Calculated properties

| Formula | Space group | System | Method | Remark | Result | experiment |
|---|---|---|---|---|---|---|
| V2TaMoP4 | P-6m2 | -2% biaxial strain in the (0001) plane | PET-MAD-S 1.6 (machine-learned potential) | - | strain energy 11.53 meV/atom; mean in-plane stress (negative in compression) -6.864 GPa | - |
| Fe2RhCo | Cmcm | - | PBE | - | net magnetization 2.14 Bohr magnetons per atom | - |
| Sc6C5N | #12 | - | LDA | - | avg. NN distance at the Sc site (6 neighbors) 2.282 Å | - |
| NbTaSi | #46 | - | MACE-MPA-0 (machine-learned potential) | - | arithmetic mean of the Voigt and Reuss shear moduli 106.9 GPa; E_Hill 279.9 GPa; νH 0.309; longitudinal sound speed in the polycrystalline material 6.130 km s⁻¹; transverse sound velocity vt of the polycrystalline aggregate 3.222 km s⁻¹; θD from elastic constants 423.7 K | - |
| Nd2O2Se | P-3m1 | - | PBEsol | - | DOS near EF (about ±0.2 eV) 4.937 states/eV per atom; DOS spin polarization near EF 100 %; maximum local spin moment 3.015 μ_B | - |
| zinc blende CuBr | - | under biaxial strain of +2% in the (111) plane, other dimensions fixed | GFN1-xTB (tight binding) | - | conduction-band effective mass 0.34 m_e | unstrained CuBr (F-43m): electron mass 0.28 m_e (from emission band temperature shift, exciton-electron collision emission) |
| PbTiO3 | Amm2 | -2% biaxial strain in the (001) plane | LDA | - | calculated band gap 2.12 eV | - |
| In3GaP4 | Amm2 | on the lattice of In3GaAs4 | B3LYP | - | calculated band gap 1.16 eV | In0.75Ga0.25P (P63mc): band gap 1.6 eV (nanostructure, 10 K, photoluminescence assigned to band-to-band emission) |
| EuZnSiSe4 | Ama2 | +1% biaxial strain in the (010) plane | LDA | - | atomic volume 23.9 Å³ per atom | - |
| InGa3O6 | Cm | at 12 GPa | PBEsol | doubtful | harmonic average of the effective mass of holes over crystal directions 0.893 m_e | - |
| La3NbO7 | #63 | uniaxial [100] strain of -1.5% | vdW-DF | - | calculated band gap 2.90 eV | unstrained La3NbO7 (phase not stated): band gap 3.9 eV (powder) |
| In2Si2O7 | C2/m | +1.2% uniaxial strain along [100] | PBE+D3 | - | strain energy 1.054 meV/atom; tension-positive uniaxial stress 2.272 GPa | - |